First-principles data

β′-Ni₂TiAl; DFT-LDA; net moment 0.00 μB/atom
hexagonal YAlO3 [P63/mmc], on the r2SCAN structure; HSE; calculated band gap 5.35 eV
wurtzite ZnO [P63mc], on the r2SCAN structure; r2SCAN with spin-orbit coupling; calculated band gap 1.22 eV; vs measured: band gap = 3.2 eV (bulk)
NaLuS₂ [R-3m]; vdW-DF3-opt2; lattice constant a 3.869 Å; lattice constant c 19.704 Å; vs measured: a = 3.891, c = 19.85 Å (300 K, diffraction)
MnPd [Pm-3m]; GGA-PBE (remark: in its own antiferromagnetic order); net moment 0.00 μB/atom
Ba₄Ag₃Ge₂₀ [Pm-3n]; BEEF-vdW; volume 25.4 Å³/atom; vs measured: volume = 23.59 Å³/atom (diffraction)
wolframite-type MgWO₄ [P2/c]; GGA-PBE (remark: the highest of several in any direction); LO phonon at Γ 885 cm⁻¹
cubic BaTiO₃ [Pm-3m]; r2SCAN+D4; isotropic shear modulus 121 GPa; isotropic Young's modulus 298 GPa; isotropic Poisson's ratio 0.229; elastic constant C11 321 GPa; elastic constant C12 114 GPa; elastic constant C13 114 GPa; vs measured: Young's modulus = 120 GPa (cubic, ceramic, above Tc), C11 = 214 GPa (cubic), C12 = 140 GPa (cubic); BaTiO3 (P4mm): Poisson's ratio = 0.31 (polycrystal); BaTiO3 (tetragonal, P4mm): shear modulus = 67 GPa (293 K, polycrystal average from single-crystal data)